Computed values

compound	symmetry	case	functional	remark	result	measured
LiVP<sub>3</sub>O<sub>10</sub>H	C2	-	DFT-PBEsol	-	cell length a 9.208 angstrom; b-axis lattice constant 8.829 angstrom; c 6.249 angstrom; density ρ 2.199 g/cc; average distance from each atom to its closest neighbor 1.526 angstrom; β angle of the conventional unit cell 112.1 °	-
CsCl-type RuGa	-	-	DFT-PBEsol	without LO-TO splitting	highest optical phonon frequency at Γ 223 1/cm	-
ZrNbMo<sub>2</sub>Si<sub>4</sub>	Pmmm	-	DFT-PBEsol	-	enthalpy of formation -0.3 eV/atom	-
MnCoNiPb	F-43m	cell parameters taken from MnCoNiSn	DFT-PBE	-	calculated band gap E<sub>g</sub> 0.0 eV	-
ordered Si<sub>1.5</sub>Ge<sub>0.5</sub>C	Imm2	-	DFT (LDA)	-	DOS within ~0.2 eV of E<sub>F</sub> 0.133 states/eV per atom	-
TiSiO4	Cmmm	-0.8% biaxial strain in the (010) plane	hybrid DFT (HSE06)	-	calculated E<sub>g</sub> (direct) 2.594 eV	-
Fe	I4/mmm	-	AM05	-	DOS within ~0.4 eV of E<sub>F</sub> 1.329 states/eV per atom; highest spin magnetic moment among all atomic sites 1.464 μ_B	Fe (γ (fcc), Fm-3m): ordered moment 0.7 μB (for Fe, approximate, metastable γ-Fe at low temperature)
zinc-blende BN	-	+1.5% isotropic strain within the (111) plane	DFT-PBE	without LO-TO splitting	highest optical phonon frequency at Γ 1027 1/cm	unstrained BN (zinc blende, F-43m): highest zone-centre phonon 1055 cm⁻¹ (UV Raman)
ErCrSb<sub>3</sub>	Pbcm	-	DFT-PBE	-	cell length a 12.63 angstrom; b-axis lattice constant 6.191 angstrom; c 6.059 angstrom	-
GdYBr<sub>6</sub>	-	2D slab	hybrid DFT (HSE06)	-	electron affinity 3.1 eV	-
YSc3AlN5	Cm	-	DFT (LDA)	doubtful: it includes the strain energy of another functional's geometry	enthalpy of formation -2.0 eV/atom	-
Sc<sub>2</sub>In<sub>2</sub>AlN<sub>5</sub>	Cm	-	DFT-PBEsol	-	elastic Debye temperature θ<sub>D</sub> 650.4 K	-
Pt<sub>2</sub>CuAl	P4/mmm	+1% isotropic strain within the (100) plane	EAM (force field)	-	E<sub>strained</sub> − E<sub>unstrained</sub> 1.630 meV/atom; mean in-plane stress σ<sub>∥</sub> (positive = tensile) 1.837 GPa	-
Cu<sub>2</sub>Cd	P6<sub>3</sub>/mmc	uniaxial strain ∥ [11-20]: +2%, transverse dimensions constant	DFT-PBEsol	-	average distance from each atom to its closest neighbor 2.589 angstrom; shortest Cu nearest-neighbour distance 2.458 angstrom; maximum first-shell bond length around copper 2.943 angstrom	-
MnTi2O4	Imm2	-	DFT (LDA)	-	average volume per atom 10 Å3/atom	-
InSn	Cmme	under an applied pressure of 1.5 GPa	rev-vdW-DF2	-	DOS within ~0.2 eV of E<sub>F</sub> 0.477 states/eV per atom; ⟨v<sub>F</sub>⟩ 10.49 10⁵ m/s	-